First-principles data

Crystal  Symmetry  System  Theory  Remark  Result  experimental value
SnSi2Ge3  Cm  Al substituting for Si (site 2 of 3), 8.33% Al  mBJ  -  calculated widest band gap in the vicinity of the Fermi level 0.769 eV; calculated HOMO-LUMO energy gap ΔEHL 0.000 eV  -
Mg5ZnCdSe7  Imm2, #44  neutral missing Se atom (V_Se) (site 2 of 7), cell size N_atoms = 28  HSE06@PBE  -  calculated widest band gap in the vicinity of the Fermi level 1.479 eV; calculated HOMO-LUMO energy gap ΔEHL 1.479 eV  -
MoWSe4  P-3m1, #164  -  HSE06 hybrid DFT  -  calculated widest band gap in the vicinity of the Fermi level 1.234 eV; calculated HOMO-LUMO energy gap ΔEHL 1.234 eV  Mo0.5W0.5Se2 (monolayer, P63/mmc): optical gap = 1.57 eV (monolayer, 300 K, photoluminescence)
Ga3AlS6  Cm, #8  neutral missing S atom (V_S) (site 3 of 6), cell size N_atoms = 30  HSE03  -  calculated widest band gap in the vicinity of the Fermi level 1.500 eV; calculated HOMO-LUMO energy gap ΔEHL 1.500 eV  -
Zn2SSe  P3m1, #156  Cl incorporated on the Se sublattice (Cl_Se) (site 3 of 3), 11.1% Cl doping  PW91  -  calculated widest band gap in the vicinity of the Fermi level 1.058 eV; calculated HOMO-LUMO energy gap ΔEHL 0.000 eV  -
Mg4ZnSe5  I4/m, #87  neutral Zn-on-Mg antisite defect (Zn_Mg), cell size N_atoms = 30  HSE06@PBE  -  calculated widest band gap in the vicinity of the Fermi level 1.632 eV; calculated HOMO-LUMO energy gap ΔEHL 1.632 eV  -
VS2O8  R3, #146  neutral missing O atom (Va_O) (site 3 of 8), cell size N_atoms = 33  HSE06 hybrid DFT  doubtful  calculated widest band gap in the vicinity of the Fermi level 2.500 eV  -
gamma-GaSe  R3m  neutral Ga-on-Se antisite (site 1 of 2), 52-atom cell  r2SCAN+D4  -  calculated widest band gap in the vicinity of the Fermi level 1.211 eV; calculated HOMO-LUMO energy gap ΔEHL 0.000 eV  undoped GaSe (R3m): band gap = 2.0 eV